PET-OMat-S (machine-learned potential) run on Mo6PbS4Se4 [P-1] (remark: without LO-TO splitting) finished: top optical phonon = 408 cm-1
PET-OMat-S+D3(BJ) (machine-learned potential) run on Al3As2Sb [C222] finished: shear modulus (Hill average) = 34.86 GPa, Young's modulus (Hill average) = 89.00 GPa, highest zone-centre vibration of the computed cell = 373.9 cm⁻¹, energy relative to the I-4m2 order = -1.535 meV/atom, Poisson's ratio (Hill average) = 0.277, Vickers hardness (empirical estimate) = 5.264 GPa
TPSS run on CoPt [P6_3/mmc], spins alternating (10-10) planes finished: density of states within about 0.4 eV of the Fermi level = 1.400 states/eV per atom, largest spin moment on one atom = 1.709 μB; vs lab value: CoPt (CuAuI type, P4/mmm): ordered moment 1.6 μB (for Co, atomically ordered)
DFT-PBEsol run on InCu7O4 [C2/m], -2% biaxial strain in the (001) plane finished: volume = 14 Å³/atom
DFT-PBEsol run on ordered AlP0.5As0.5 [R3m], on the lattice of Ga2PAs finished: elastic constant C13 = 46.87 GPa, elastic constant C33 = 159.1 GPa, elastic constant C44 = 37.38 GPa, Poisson's ratio (Hill average) = 0.284, longitudinal speed of sound in a polycrystal = 6.735 km/s, transverse speed of sound in a polycrystal = 3.700 km/s
r2SCAN+D3(BJ) run on ordered Hf0.25Zr0.75O2 [P-42m], -3% biaxial strain in the (110) plane (remark: doubtful) finished: hole mass (harmonic mean over directions) = 1.452 m_e
DFT (r2SCAN) run on GaI3 (gallium triiodide), two-dimensional crystal finished: electron affinity = 4.7 eV
TPSS run on B2Fe3Ni [Fmm2] finished: net moment = 1.1 μB/atom
PET-OMAD-S (machine-learned potential) run on ReO3-type molybdic oxide [Pm-3m], on the lattice of ReO3 finished: bulk modulus = 252 GPa
PW91 run on AlN3ScY [C2/c] (remark: doubtful) finished: mean electron mass = 0.29 m_e
EAM (force field) run on Fe4Pd [I4/mmm] finished: shear modulus (Hill average) = 69.59 GPa, Young's modulus (Hill average) = 184.1 GPa
PBE+D3 run on bct Sn [I4/mmm] finished: volume = 28 Å³/atom; vs lab value: volume 29.51 Å³/atom (diffraction)